DFT results

* GaP (P42/mnm): DFT (PBEsol) (remark: without LO-TO splitting) highest optical phonon frequency at Γ 394 1/cm [measured: GaP (F-43m): highest zone-centre phonon 366 cm⁻¹ (300 K, infrared reflectivity)]
* SrAlN (P4/nmm): hybrid DFT (HSE06) (remark: without LO-TO splitting) highest optical phonon frequency at Γ 822 1/cm
* Ti4WRu3 (I4/mmm): DFT (PBEsol) (remark: without LO-TO splitting) highest optical phonon frequency at Γ 347 1/cm
* AuNCO (Cmcm): DFT (r2SCAN) (remark: without LO-TO splitting) highest optical phonon frequency at Γ 2195 1/cm